1. orthorhombic gadolinium scandium silicide GdScSi2 (space group Pmmn): GGA-PBE largest atomic moment 7.08 μB, magnetisation 0.00 T, size of the spin polarisation at Fermi level 0.0 %, lead of parallel spins over the best other order -3 meV per magnetic atom
2. orthorhombic barium manganese germanide BaMnGe (space group Amm2): r²SCAN (remark: the magnetic order is undecided) largest atomic moment 4.15 μB, magnetisation 0.23 T, size of the spin polarisation at Fermi level 1 %, lead of parallel spins over the best other order -97 meV per magnetic atom; vs experimental value: BaMnGe (P4/nmm): ordered moment = 3.7 μB (for Mn, by neutron diffraction)
3. tetragonal Co4Mn5S8Cl2 (space group P-4m2): r²SCAN+rVV10 largest atomic moment 4.13 μB, magnetisation 0.00 T, lead of parallel spins over the best other order -208.7 meV per magnetic atom
4. tetragonal copper zinc oxide Cu2ZnO3 (space group I-4m2): r²SCAN largest atomic moment 0.61 μB, magnetisation 0.00 T, lead of parallel spins over the best other order -26 meV per magnetic atom
5. rhombohedral lanthanum bismuth iron oxide LaBiFe2O6 (space group R3): r²SCAN+rVV10 largest atomic moment 3.78 μB, magnetisation 0.00 T, lead of parallel spins over the best other order -318 meV per magnetic atom
6. monoclinic ScCoSn intermetallic (space group Cm): r²SCAN largest atomic moment 1.34 μB, magnetisation 0.00 T, size of the spin polarisation at Fermi level 0.0 %, lead of parallel spins over the best other order -26 meV per magnetic atom
7. LiCoSO3F3 (space group P-1): r²SCAN+U (remark: the magnetic order is undecided) largest atomic moment 2.64 μB, magnetisation 0.31 T, lead of parallel spins over the best other order 0.0 meV per magnetic atom
8. monoclinic neptunium zirconium silicide Np3Zr2Si4 (space group P21/c): r²SCAN largest atomic moment 3.78 μB, magnetisation 0.87 T, size of the spin polarisation at Fermi level 7 %, lead of parallel spins over the best other order 22 meV per magnetic atom
9. FeOF (space group P-6m2): r²SCAN+U largest atomic moment 3.84 μB, magnetisation 0.00 T, lead of parallel spins over the best other order -269 meV per magnetic atom; vs experimental value: FeOF (P42/mnm): ordered moment = 4.8 μB (for Fe, 4.2 K)
10. triclinic PbCo2H3O2(PO4)2 (space group P-1): r²SCAN+U largest atomic moment 3.03 μB, magnetisation 0.00 T, lead of parallel spins over the best other order -6 meV per magnetic atom
11. NaLaRu2O6 (space group R32): r²SCAN largest atomic moment 1.12 μB, magnetisation 0.40 T, size of the spin polarisation at Fermi level 100 %, lead of parallel spins over the best other order 55.3 meV per magnetic atom
12. triclinic manganese vanadium oxide Mn2VO6 (space group P-1): r²SCAN+U largest atomic moment 3.32 μB, magnetisation 0.00 T, lead of parallel spins over the best other order -3 meV per magnetic atom
13. CoZrF6 (space group Amm2): r²SCAN+U largest atomic moment 2.66 μB, magnetisation 0.00 T, lead of parallel spins over the best other order 0.0 meV per magnetic atom
14. trigonal LaFeTeO6 (space group P-31c): HSE06 largest atomic moment 4.06 μB, magnetisation 0.00 T, lead of parallel spins over the best other order -2 meV per magnetic atom
15. CrVF5 (space group C2/c): r²SCAN+U+rVV10 largest atomic moment 2.37 μB, magnetisation 0.00 T, lead of parallel spins over the best other order -11 meV per magnetic atom; vs experimental value: saturation moment per atom = 0.123 μB
16. orthorhombic Zr2Ni3Rh3 intermetallic (space group Pmmm): r²SCAN largest atomic moment 0.55 μB, magnetisation 0.19 T, size of the spin polarisation at Fermi level 44 %, lead of parallel spins over the best other order 50 meV per magnetic atom
17. hexagonal manganese bismuth antimonide Mn2BiSb (space group P63/mmc): r²SCAN largest atomic moment 4.17 μB, magnetisation 1.00 T, size of the spin polarisation at Fermi level 73 %, lead of parallel spins over the best other order 75.6 meV per magnetic atom
18. rhombohedral scandium molybdenum oxide ScMoO3 (space group R3c): r²SCAN+U largest atomic moment 1.71 μB, magnetisation 0.00 T, lead of parallel spins over the best other order -38 meV per magnetic atom
19. rhombohedral manganese oxide MnO (space group R-3m): r²SCAN+U largest atomic moment 4.24 μB, magnetisation 0.00 T, lead of parallel spins over the best other order -89 meV per magnetic atom; vs experimental value: MnO (Fm-3m): ordered moment = 5 μB (for Mn, neutron diffraction)
20. trigonal yttrium manganese iron oxide Y2MnFeO6 (space group P31m): r²SCAN+U (remark: the magnetic order is undecided) largest atomic moment 3.87 μB, magnetisation 0.03 T, lead of parallel spins over the best other order -73 meV per magnetic atom
21. tetragonal mercury vanadium oxide HgV4O8 (space group I4/m): r²SCAN largest atomic moment 0.94 μB, magnetisation 0.36 T, size of the spin polarisation at Fermi level 92 %, lead of parallel spins over the best other order 17 meV per magnetic atom
22. trigonal lanthanum rhodium ruthenium iodide La2RhRuI2 (space group P-3m1): vdW-DF-cx (remark: the magnetic order is undecided) largest atomic moment 0.19 μB, magnetisation 0.02 T, size of the spin polarisation at Fermi level 14 %, lead of parallel spins over the best other order 1 meV per magnetic atom
23. orthorhombic strontium iron oxide Sr4Fe4O11 (space group Pmmm): r²SCAN largest atomic moment 3.44 μB, magnetisation 0.00 T, size of the spin polarisation at Fermi level 0.0 %, lead of parallel spins over the best other order -4 meV per magnetic atom; vs experimental value: Sr4Fe4O11 (Cmmm): ordered moment = 3.55 μB (for Fe, the largest, as the other Fe site stays paramagnetic)
24. monoclinic beryllium chromium fluoride Be2CrF6 (space group C2/m): r²SCAN+U largest atomic moment 2.91 μB, magnetisation 0.00 T, lead of parallel spins over the best other order -513 meV per magnetic atom
25. orthorhombic titanium niobium fluoride TiNbF8 (space group Cmmm): HSE06 largest atomic moment 0.41 μB, magnetisation 0.00 T, lead of parallel spins over the best other order -10 meV per magnetic atom
26. cubic NiSeS (space group P213): r²SCAN largest atomic moment 1.27 μB, magnetisation 0.00 T, lead of parallel spins over the best other order -109 meV per magnetic atom
27. rhombohedral lithium chromium ruthenium oxide LiCr2RuO6 (space group R3): r²SCAN (remark: the magnetic order is undecided) largest atomic moment 2.23 μB, magnetisation 0.00 T
28. tetragonal strontium vanadium oxide SrV4O9 (space group P4/n): r²SCAN+U largest atomic moment 0.70 μB, magnetisation 0.00 T, lead of parallel spins over the best other order -3 meV per magnetic atom
29. CoF4 (space group I4/m): r²SCAN+U largest atomic moment 3.23 μB, magnetisation 0.00 T, lead of parallel spins over the best other order -171 meV per magnetic atom
30. RbCoO2 (space group P4/nmm): r²SCAN+rVV10 largest atomic moment 2.58 μB, magnetisation 0.00 T
31. triclinic manganese titanium oxide MnTi3O6 (space group P1): r²SCAN+U largest atomic moment 4.09 μB, magnetisation 0.32 T, lead of parallel spins over the best other order -32 meV per magnetic atom
32. cubic nickel iridium hydride Ni3IrH (space group Pm-3m): r²SCAN largest atomic moment 0.47 μB, magnetisation 0.43 T, size of the spin polarisation at Fermi level 43 %, lead of parallel spins over the best other order 11 meV per magnetic atom